{"formula": "W₂HI₂Br₃", "sg": "Ama2", "xc": "r2SCAN+U+rVV10", "largest atomic moment [μB]": 1.15, "magnetisation [T]": 0.28}
{"formula": "NaCuFe2S4", "sg": "Cm", "xc": "r2SCAN", "largest atomic moment [μB]": 3.36, "magnetisation [T]": 0.00, "lead of parallel spins over the best other order [meV per magnetic atom]": -426}
{"formula": "CaCoSi₂O₆", "sg": "C2/c", "xc": "r2SCAN+U+rVV10", "largest atomic moment [μB]": 2.63, "magnetisation [T]": 0.00, "lead of parallel spins over the best other order [meV per magnetic atom]": -2, "experiment": "ordered moment = 3.3 μB (for Co, neutron powder diffraction)"}
{"formula": "MnCr₂TcO₆", "sg": "R3", "xc": "r2SCAN+U", "largest atomic moment [μB]": 4.07, "magnetisation [T]": 0.89, "lead of parallel spins over the best other order [meV per magnetic atom]": -97.1}
{"formula": "Ce₂SbN", "sg": "R-3m", "xc": "r2SCAN", "largest atomic moment [μB]": 0.78, "magnetisation [T]": 0.00, "size of the spin polarisation at Fermi level [%]": 0.0, "lead of parallel spins over the best other order [meV per magnetic atom]": -4}
{"formula": "YBiMn₂O₆", "sg": "Pmc2₁", "xc": "r2SCAN", "largest atomic moment [μB]": 3.25, "magnetisation [T]": 0.00, "lead of parallel spins over the best other order [meV per magnetic atom]": -1.4}
{"formula": "RbFeMo2O8", "sg": "P-3", "xc": "r2SCAN", "largest atomic moment [μB]": 3.94, "magnetisation [T]": 0.00, "lead of parallel spins over the best other order [meV per magnetic atom]": -6, "experiment": "ordered moment = 3.9 μB (for Fe, 2 K, neutron diffraction)"}
{"formula": "Ra₂OsO₅", "sg": "P4/mmm", "xc": "r2SCAN", "largest atomic moment [μB]": 0.73, "magnetisation [T]": 0.00, "lead of parallel spins over the best other order [meV per magnetic atom]": -103}
{"formula": "V₂O₃(OH)", "sg": "Pmc2₁", "xc": "r2SCAN+U", "largest atomic moment [μB]": 1.44, "magnetisation [T]": 0.52, "lead of parallel spins over the best other order [meV per magnetic atom]": 7}
{"formula": "BaCrO3", "sg": "P63/mmc", "xc": "r2SCAN+rVV10", "remark": "the magnetic order is undecided", "largest atomic moment [μB]": 1.66}
{"formula": "Eu(PF6)F", "sg": "Cm", "xc": "r2SCAN+rVV10", "remark": "the magnetic order is undecided", "largest atomic moment [μB]": 6.71, "magnetisation [T]": 0.70, "lead of parallel spins over the best other order [meV per magnetic atom]": 0.0}
{"formula": "LiCo₂CrO₄", "sg": "P2/m", "xc": "r2SCAN+U", "largest atomic moment [μB]": 2.61, "magnetisation [T]": 1.44, "lead of parallel spins over the best other order [meV per magnetic atom]": 15}
{"formula": "FeNbF₆", "sg": "P-1", "xc": "r2SCAN+U", "largest atomic moment [μB]": 3.45, "magnetisation [T]": 0.31, "lead of parallel spins over the best other order [meV per magnetic atom]": 5}
{"formula": "WFeP", "sg": "P-62m", "xc": "PBE", "largest atomic moment [μB]": 0.30, "magnetisation [T]": 0.12, "size of the spin polarisation at Fermi level [%]": 8, "lead of parallel spins over the best other order [meV per magnetic atom]": 2}
{"formula": "PdCl2", "sg": "P-3", "xc": "r2SCAN+rVV10", "largest atomic moment [μB]": 1.19, "magnetisation [T]": 0.00, "lead of parallel spins over the best other order [meV per magnetic atom]": -9}
{"formula": "GdPt₂Si₂", "sg": "P4/nmm", "xc": "r2SCAN", "largest atomic moment [μB]": 7.09, "magnetisation [T]": 0.00, "size of the spin polarisation at Fermi level [%]": 0.0, "lead of parallel spins over the best other order [meV per magnetic atom]": -2}